Computed values

At the PBE+D3 level, tetragonal Tl4CdI6 (space group P4/mnc, tetragonal) shows a unit cell dimension a of 9.131 angstrom and a unit-cell parameter c of 9.654 angstrom. In experiments on it, a = 9.231, c = 9.595 Å (293 K, diffraction). According to HSEsol, ZrGeTe4 (space group Cmc21) has a unit cell dimension a of 3.967 angstrom, a unit-cell parameter b of 16.170 angstrom and a unit-cell parameter c of 10.923 angstrom. Experimentally, ZrGeTe4 (Cmc21) has a = 3.979, b = 15.93, c = 10.996 Å (150 K, diffraction, on the paper's own axes). According to DFT-HSE06, orthorhombic perovskite LaScO3 has a unit cell dimension a of 5.791 angstrom, a unit-cell parameter b of 8.086 angstrom and a unit-cell parameter c of 5.660 angstrom. As measured, it has a = 5.791, b = 8.095, c = 5.68 Å (diffraction, on the paper's own axes). According to OFR2, Ni2TaAl (space group Fm-3m) has a unit cell dimension a of 5.920 angstrom. When it is measured, a = 5.96 Å.